Q: What does DFT (r2SCAN) give for a neutral Cr monovacancy in spinel ZnCr2Se4 (28-atom cell, from the pure elements)?
A: The defect formation energy is 4.3 eV.

Task: estimate the DFT (PBEsol) result for a neutral As interstitial in zinc-blende GaAs in F-43m (32-atom cell).
Answer: largest host-atom relaxation distance 1.326 angstrom

Task: estimate the rev-vdW-DF2 result for a sheet of MnPSe3 in C2/m, no. 12 (2 layers).
Answer: mean nearest-neighbour distance 2.322 angstrom, thickness d from the bottommost to the topmost atom 10.02 angstrom and average layer spacing d_avg 6.649 angstrom

Q: What does PBE+D3(BJ) give for a sheet of HfSSe in P-3m1, no. 164 (4 layers)?
A: The cleavage energy Ecl is 0.5 J/m^2.

Q: What does DFT (PBEsol) give for a (11-20)-oriented hexagonal TaB2 surface (9.3 Å film)?
A: The DOS within ~0.2 eV of EF is 0.280 states/eV per atom.

Task: estimate the rev-vdW-DF2 result for NbMo3S3Se2Te3 in Pm, no. 6.
Answer: ΔH_mix relative to Mo4S3Se2Te3 (Pm) and Nb4S3Se2Te3 (Pm) 15.62 meV per atom

Q: What does DFT (r2SCAN) give for LaNi2Ge2 in I4/mmm?
A: The DOS within ~0.2 eV of EF is 0.777 states/eV per atom.

Task: estimate the hybrid DFT (HSE06) result for a (11-20)-oriented NaBiS2 surface in R-3m, no. 166 (4.0 Å film).
Answer: calculated Eg (direct) 3.360 eV
Experiment gives NaBiS2 (alloy, Fm-3m) a band gap of 1.4 eV (nanostructure, optical absorption).

Q: What does DFT (r2SCAN) give for a (100)-oriented ordered Zr0.5Ti0.5Si surface in Pmn2_1, no. 31 (3.7 Å film) (remark: doubtful: it includes the strain energy of another functional's geometry)?
A: The surface energy is 2.0 J/m^2.

Q: What does PET-MAD-S 1.6 (machine-learned potential) give for ordered PbS0.8Se0.2 in I4/mmm, no. 139?
A: The formation energy from the elements is -0.7 eV atom⁻¹.

Task: estimate the PBE+D3 result for the (110) surface of tetragonal SiS2 in I-42d (12.0 Å film).
Answer: calculated Eg (direct) 2.425 eV

Q: What does r2SCAN+rVV10 give for Sr2MgB2O6 in C2/m, no. 12 (remark: doubtful: it includes the strain energy of another functional's geometry)?
A: The formation energy from the elements is -3.1 eV atom⁻¹.

Q: What does BLYP give for Se at the Cl position (next to 6 K) in K2NaCl3 in P-3m1, no. 164 (under +1.5% of biaxial strain in the (0001) plane ({111} on the underlying cubic axes), 8.33% Se)?
A: The M_tot per cell is 1 μ_B and the maximum spin magnetic moment on a single atom is 0.693 μ_B.

Task: estimate the r2SCAN+D3(BJ) result for a sheet of ordered MoSe1.25S0.75 in Cm, no. 8 (1 layer).
Answer: cleavage energy Ecl 0.4 J/m^2

Task: estimate the DFT (PBE) result for Ge at the Si position (9-fold site) in α-Ta5Si3 (8.33% Ge).
Answer: unit-cell edge length a 6.571 angstrom, unit-cell parameter c 11.95 angstrom, doped-site bond distance d_avg, averaged over the 9 nearest neighbours 2.631 angstrom and ΔV_atom/V_atom 0.413 %

Task: estimate the DFT (r2SCAN) result for P at the C position (site 1 of 6) in TaSiC2 in P3m1, no. 156 (1 in 24).
Answer: unit-cell edge length a 3.238 angstrom, unit-cell parameter c 16.45 angstrom, doped-site bond distance d_avg, averaged over the 4 nearest neighbours 2.190 angstrom and ΔV_atom/V_atom 2.063 %

Task: estimate the PET-OMAD-S (machine-learned potential) result for Cd2MgSeTe2 in P3m1, no. 156.
Answer: incompressibility 41 GPa

Task: estimate the HSEsol result for a sheet of ordered W0.5Mo0.5Se2 in C2/m, no. 12 (1 layer).
Answer: VBM depth below vacuum 5.7 eV

Task: estimate the DFT-LDA result for the (111) surface of L12 MgAg3 in Pm-3m (4.7 Å film) (remark: doubtful: it includes the strain energy of another functional's geometry).
Answer: surface energy 1.1 J/m^2

Task: estimate the DFT (r2SCAN) result for a (010)-oriented CaBAs surface in C2/m, no. 12 (3.6 Å film) (remark: doubtful).
Answer: DOS within ~0.2 eV of EF 0.902 states/eV per atom

Task: estimate the PBEsol+D3 result for the (11-20) surface of InGaS3 in R3c (12.7 Å film) (remark: doubtful: it includes the strain energy of another functional's geometry).
Answer: surface energy 0.7 J/m^2

Q: What does DFT (PBEsol) give for a (001)-oriented ordered NiGe0.5Si0.5 surface in P2_1/m, no. 11 (5.7 Å film)?
A: The surface energy is 1.6 J/m^2.

Q: What does DFT (PBE) give for the (11-20) surface of PdNi in R-3m (6.6 Å film)?
A: The vacuum work function is 4.5 eV.

Q: What does DFT (PBEsol) give for a (11-20)-oriented LiNbO3-type LiTaO3 surface (7.7 Å film)?
A: The surface energy is 1.5 J/m^2.